Calculated properties

strontium pyrotantalate (Sr2Ta2O7) [Cmc21, #36], uniaxial strain ∥ [010]: +0.75%; DFT (PBEsol); atomic volume: 14.0 Å³/atom [measured: unstrained Sr2Ta2O7 (Cmc21): volume 13.84 Å³/atom (diffraction)]
Mn3Pt7 [C2/m, #12], alternating spin-up and spin-down (010) planes; DFT (PBEsol); atomic volume: 14.4 Å³/atom
Mn2B2Si [Cmmm, #65]; PET-OMat-S (machine-learned potential); atomic volume: 8.7 Å³/atom
zirconium germanate (ZrGeO4) [I41/a, #88], biaxially strained by -0.5% in the (001) plane; hybrid DFT (HSE06); atomic volume: 10.3 Å³/atom [measured: unstrained ZrGeO4 (I41/a): volume 10.41 Å³/atom (diffraction)]
AuCuIn2Bi4 [P3m1, #156]; DFT (r2SCAN); atomic volume: 27.5 Å³/atom
TaW3Se8 [Imm2, #44]; rev-vdW-DF2; atomic volume: 20.9 Å³/atom
GaBiS [C2/m]; rev-vdW-DF2; atomic volume: 27.0 Å³/atom
hexagonal lanthanum oxide [P-3m1, #164]; DFT (PBEsol); atomic volume: 16.0 Å³/atom [measured: La2O3 (Ia-3): volume 18.62 Å³/atom (diffraction)]